Zn₂SiGeN₄ [No. 7], +2% biaxial strain parallel to (001)
functional: HSE06@PBE
calculated smallest direct gap: 3.945 eV

Cd3PSb [Cmme]
functional: PET-OMat-S (machine-learned potential)
volume: 27.7 Å³ per atom

Pb₂SnS₂Se [No. 44], +3% biaxial strain parallel to (001)
functional: r2SCAN
energy relative to the unstrained cell: 14.82 meV/atom
mean in-plane stress, positive in tension: 2.885 GPa

titanium sulfide TiS₂ [No. 122], at a pressure of 0.5 GPa
functional: GFN1-xTB (tight binding)
remark: doubtful: it relaxed to a cell whose proportions differ from the given one's by over 8%
volume: 21.4 Å³ per atom
lab value: TiS2 (C2/m) at ambient pressure: volume 39.12 Å³/atom (diffraction)